Task: estimate the r2SCAN result for cubic antiperovskite Ca₃GeO.
Answer: net spin moment 0.00 μB per atom

Q: What does r2SCAN give for LaNiIn (space group P-62m, hexagonal)?
A: The net spin moment is 0.00 μB per atom.

Q: What does r2SCAN+rVV10 give for Na₃ErCl₆ (space group Fddd, orthorhombic)?
A: The ΔEf is -2.36 eV atom⁻¹.

Experimentally, MnO (Fm-3m) has a formation enthalpy of -385.2 kJ/mol (powder, tabulated thermochemical value).
Task: estimate the r2SCANh result for rock-salt MnO (space group Fm-3m).
Answer: ΔEf -2.01 eV atom⁻¹